BN in No. 187 | rev-vdW-DF2 (remark: without LO-TO splitting) | highest-frequency Γ mode without LO–TO splitting 1345 cm-1; vs experiment: BN (hexagonal, AA' stacking, P63/mmc): highest zone-centre phonon = 1367 cm⁻¹ (infrared spectroscopy)